Calculations on a 2D sheet of MnFeTe2 with PW91 yield a total magnetic moment per atom of 1.0 Bohr magnetons per atom. With rSCAN, we obtain for TaNbO5 in Cmcm, no. 63 (P = 2 GPa) a cell volume per atom of 18 Å3/atom. Calculations on FeNbSe4 in P-6m2 (+2.4% biaxial strain in the (0001) plane, other dimensions held) with rev-vdW-DF2 yield a total magnetic moment per atom of 0.3 Bohr magnetons per atom. With DFT (PBE), we obtain for ZrTiSi4 in F222 (+2.4% uniaxial strain along [100]) a largest Ti–ligand distance in the first coordination shell of 3.304 Å and a strain averaged over the two transverse directions of -0.346 %. Calculations on NbWSe4 in P-6m2, no. 187 (under biaxial strain of -1.2% in the (0001) plane) with PBE+D3(BJ) yield a cell parameter a of 3.308 Å, a cell parameter along the c axis of 12.71 Å, a theoretical density of 8.173 g/cc, an average nearest-neighbor distance of 2.556 Å, a min. W–1NN distance of 2.539 Å and a largest W–ligand distance in the first coordination shell of 2.539 Å. With PBE+D3(BJ), we obtain for WVS4 in P-6m2 (+3% shear strain between [0001] and [11-20]) an average nearest-neighbor distance of 2.374 Å, a min. V–1NN distance of 2.344 Å and a largest V–ligand distance in the first coordination shell of 2.350 Å. Calculations on PtNiSi in I-4m2, no. 119 with DFT (PBEsol) yield a calculated electronic band gap of 0.0 eV. As measured, PtNiSi (P-62m) has a band gap of 0 eV (metallic, no gap). Calculations on Hg2Zn2SSe3 in Pm, no. 6 with DFT (r2SCAN) yield a mh* (harmonic average over directions) of 0.153 m_e. With DFT (PBE), we obtain for ZrWN2 in P4/mmm a cell parameter a of 3.158 Å, a cell parameter along the c axis of 4.466 Å, a theoretical density of 11.30 g/cc and an average nearest-neighbor distance of 2.233 Å. With rigid-ion Morse (force field), we obtain for GeSi3O8 in Immm, no. 71 (P = 6 GPa) a lowest q = 0 optical phonon frequency ν_opt (minus sign if imaginary) of 233.4 cm^-1. Calculations on spinel cobalt rhodium oxide (under biaxial strain of -2.25% in the (001) plane) with PET-OMat-S (machine-learned potential) yield an E_strain of 7.726 meV atom⁻¹ and an avg. in-plane stress (+ = tension) of -5.150 GPa. With SevenNet-l3i5 (machine-learned potential), we obtain for indium mononitride a cell volume per atom of 16 Å3/atom. As measured, it has a volume of 15.39 Å³/atom (diffraction). With rSCAN, we obtain for GaAlAs2 in Pmc21, no. 26 (remark: doubtful: the cell isn't fully relaxed) a cell volume per atom of 23 Å3/atom. With DFT (r2SCAN), we obtain for CdZnS2 in P-4m2, no. 115 a calculated electronic band gap of 1.9 eV. Calculations on Ti3Nb2Cr3N8 in Pm, no. 6 (under biaxial strain of +2.4% in the (010) plane) with SevenNet-0 (machine-learned potential) yield a cell volume per atom of 10 Å3/atom. Calculations on 4H-gold in P63/mmc, no. 194 with AM05 (remark: doubtful) yield a mean Fermi speed of 12.99 10⁵ m/s. With DFT (PBEsol), we obtain for a sheet of Ta2V2Se3STe4 (on the lattice of Ta2Nb2Se3STe4) a total magnetic moment per atom of 0.3 Bohr magnetons per atom. With rev-vdW-DF2, we obtain for Ge7SiC8 in P3m1, no. 156 a formation energy of 0.7 eV per atom. Calculations on Li2TaNbO6 in C2/m with vdW-DF (remark: doubtful: it includes the strain energy of another functional's geometry) yield a formation energy of -2.8 eV per atom. Calculations on Y2CdS4 in Fd-3m, no. 227 (P = 1.5 GPa) with DFT (LDA) yield a cell parameter a of 10.94 Å, a theoretical density of 4.244 g/cc, an average nearest-neighbor distance of 2.536 Å and an average nearest-neighbor distance at the 4-coordinate S site of 2.624 Å. As measured, Y2CdS4 (spinel, Fd-3m) at ambient pressure has a = 11.196 Å and a density of 3.94 g/cm³ (calculated from X-ray cell). With LAK, we obtain for Fe2Pd3Ag3 in P4mm a total magnetic moment per atom of 1.0 Bohr magnetons per atom. Calculations on lutetium(III) fluoride in P-3m1, no. 164 with DFT (PBEsol) yield a low-frequency dielectric constant of 10. Measurements on LuF3 (Pnma) find a static permittivity of 9.629 (along b, 295 K, polarized infrared reflectance). With AM05, we obtain for AgTlI2 in I4/mcm a calculated direct gap Eg,dir of 1.286 eV. With RPBE, we obtain for BaCdSb2 in I4/mmm, no. 139 (under biaxial strain of -3% in the (001) plane) a cell volume per atom of 33 Å3/atom.